DFT results

compound  symmetry  case  method  remark  volume [Å³ per atom]  experimental value
Mg3IrNi2In3  P-62m  -  GGA-PBEsol  -  17  -
Ga3AlN3P  R3m  -  GGA-PBEsol  -  13  -
OsPt4  I4/m  -  r²SCAN  -  15  -
CdZnPbO4  Imma  -  r2SCAN+rVV10  -  13  -
HgS  R3m  -  Stillinger-Weber (force field)  -  25  HgS (F-43m): volume 25.05 Å³/atom (diffraction)
Mg2PdAg  Fm-3m  -  BLYP  -  18  -
NbW  Pm-3m  -  r2SCAN+D3(BJ)  -  17  -
Ag2Cu3Al2  C2/m  [001] axis strained uniaxially by -3%  GGA-PBEsol  doubtful: it relaxed to a cell whose proportions differ from the given one's by over 8%  14  -
KNa2TlBrCl3  Pm  -  HSE  -  29  -
Cs2CuCl  Cmcm  -  GGA-PBEsol  -  40  -
Ca3PbO5  P-43m  -  r²SCAN  -  16  -
Cd2SrWO6  C2/m  -  GGA-PBEsol  -  14  -
pyrite-type GeN2  Pa-3  -  r2SCAN-L  -  9  -
Al5N4  R-3m  -  r2SCAN+D3(BJ)  -  9  -
ordered Ga0.8Al0.2N  I-4m2  P = 4 GPa  TM  -  11  -
SrMgO2  P4/nmm  -  AM05  -  14  -
CdPbSeTe  P3m1  -  r2SCAN+D3(BJ)  -  34  -
HfMoSi  Fmmm  -  r2SCAN+SOC  -  16  -
Cu4Si  I4/m  +2.25% uniaxial strain along [001]  OFR2  -  12  -
CsCdP  P63/mmc  -  r2SCAN+rVV10+SOC  -  32  -
CdP4  P21/c  -  LDA  -  20  volume 20.67 Å³/atom (diffraction)
IrBiS  P213  -  r²SCAN  -  20  -
Ti2RuZn  P4/mmm  [001] axis strained uniaxially by +1%  PET-OMAD-S (machine-learned potential)  -  15  -
SnPtS3Se  Cm  -  r2SCAN+D3(BJ)  -  22  -
MoPtNi2  I4/mmm  -  GGA-PBEsol  -  13  -
ordered Mg0.5Zn0.5O  P4/mmm  [110] axis strained uniaxially by +3%  optB88-vdW  -  10  -
YRuPdSi2  I-4m2  -  PET-OMat-S (machine-learned potential)  -  17  -
Ti3Cu2  I4/mmm  -  r2SCAN+SOC  -  15  -
Mg2ScTaO6  R3  -0.75% biaxial strain in the (0001) plane  r²SCAN  -  11  -
PbCd3Se3Te  Pmm2  (010) plane strained biaxially by -3%  r2SCAN+rVV10  -  32  -
SrCaSn3O8  Cm  -  B3LYP  -  15  -
CsKPbF6  P3m1  (0001) plane strained biaxially by -2%  PBEsol+D3  -  17  -